cesium hexachlorogermanate (Cs2GeCl6) (Fm-3m, No. 225), (111)-oriented surface, film 11.4 angstroms in thickness | LAK | calculated E_g (direct): 2.952 eV
Fe3CoF8 (Cmmm, No. 65), H_i[0] center, 24-atom cell, chemical potentials of the pure elements | DFT (PBEsol) | E_f: 1.5 eV
SnSeS (Imma, No. 74) | DFT-LDA | calculated E_g (direct): 0.296 eV
alpha-gallium oxide (0001) (R-3c, No. 167), film 4.5 angstroms in thickness | r²SCAN+D3(BJ) (remark: doubtful: it includes the strain energy of another functional's geometry) | surface energy σ: 1.8 J/m2
Ti2NbAl5 (Pmm2), neutral Al vacancy (site 3 of 5), under -3% of biaxial strain in the (100) plane ({100} on the underlying tetragonal axes), 32-atom cell, from the pure elements | MACE-MPA-0 (machine-learned potential) | E_f: 1.5 eV
ordered W0.5Mo0.5N (11-20) (P6_3/mmc, No. 194), film 7.2 angstroms in thickness | DFT (PBE) | work function: 4.4 eV
zinc-blende GaP (F-43m) | MS2 | calculated bandgap energy: 1.9 eV [measured: band gap = 2.24 eV (sphalerite, 298 K)]
WMo2S3Se3 (Cm, No. 8), two-dimensional crystal, 2 ML | rev-vdW-DF2 (remark: doubtful) | electron affinity: 3.7 eV
GeSiN2O (Cc, No. 9), Br_O center, on 1 of 6 sublattice sites | DFT (PBEsol) | unit-cell parameter a: 9.458 Å | b lattice parameter: 5.681 Å | unit cell dimension c: 5.010 Å | avg. dopant–NN distance (2 neighbors): 2.497 Å | ΔV/V (per-atom volumes): 3.317 %
platinum disulfide (PtS2), two-dimensional crystal | DFT (PBEsol) | ionization potential: 6.4 eV
InGa2P3 (P3m1, No. 156), Sn_Ga center (site 1 of 2), on 1 of 8 sublattice sites | r2SCAN meta-GGA | unit-cell parameter a: 4.012 Å | unit cell dimension c: 9.755 Å | avg. dopant–NN distance (4 neighbors): 2.551 Å | ΔV/V (per-atom volumes): 3.067 %
Sc3Ga2N5 (I4/mmm), (110) surface, 4.4 Å film | DFT (PBEsol) | calculated E_g (direct): 0.546 eV
CdFeO2 (R-3m) | PBE+U | N(E) within ~0.4 eV of E_F: 0.512 states/eV per atom | spin polarisation of the electronic states near the Fermi level: -88.79 % | max. atomic spin moment m_s: 3.823 μ_B
MoReS3Te (P3m1, No. 156), Sb_Te center, on 1 of 4 sublattice sites | rev-vdW-DF2 | N(E) within ~0.4 eV of E_F: 0.276 states/eV per atom
Mg4ZnO5 (C2/m), (100) surface, 8.6 Å film | r2SCAN meta-GGA | ionization potential: 4.5 eV
TaNbN2 (Imm2), (100) surface, 4.4 Å film | DFT (PBEsol) | average nearest-neighbor distance: 2.094 Å | distance between the top and bottom atomic planes of the slab: 2.793 Å | min. internuclear distance: 2.039 Å
alpha-WB (I41/amd) | revPBE | N(E) within ~0.4 eV of E_F: 0.303 states/eV per atom
TiMoSi4 (P2/c, No. 13) | DFT-LDA | N(E) within ~0.4 eV of E_F: 0.400 states/eV per atom
CrFeN2 (P3m1) | WC | N(E) within ~0.4 eV of E_F: 0.740 states/eV per atom | spin polarisation of the electronic states near the Fermi level: 7.52 % | max. atomic spin moment m_s: 1.229 μ_B
RbO3Cl (11-20) (R3m, No. 160), film 12.1 angstroms in thickness | DFT (PBE) | average nearest-neighbor distance: 1.812 Å | distance between the top and bottom atomic planes of the slab: 10.85 Å | min. internuclear distance: 1.514 Å
ordered MoS0.5Se1.5 (Cm, No. 8) | PBE+D3(BJ) | average volume per atom: 19 Å3/atom
alpha-bismuth niobate | DFT (PBE) | unit-cell parameter a: 5.806 Å | b lattice parameter: 11.81 Å | unit cell dimension c: 5.075 Å [measured: a = 5.683, b = 11.717, c = 4.985 Å (diffraction, on the paper's own axes)]
Ga3AlN3P (010) (Cm, No. 8), film 8.3 angstroms in thickness | DFT (PBEsol) | electron affinity: 3.9 eV
ordered Sc0.25Al0.75N (Pm-3m, No. 221), Si_N center (next to 6 Al), on 1 of 16 sublattice sites | DFT (PBE) | avg. dopant–NN distance (6 neighbors): 2.508 Å | ΔV/V (per-atom volumes): 10.00 %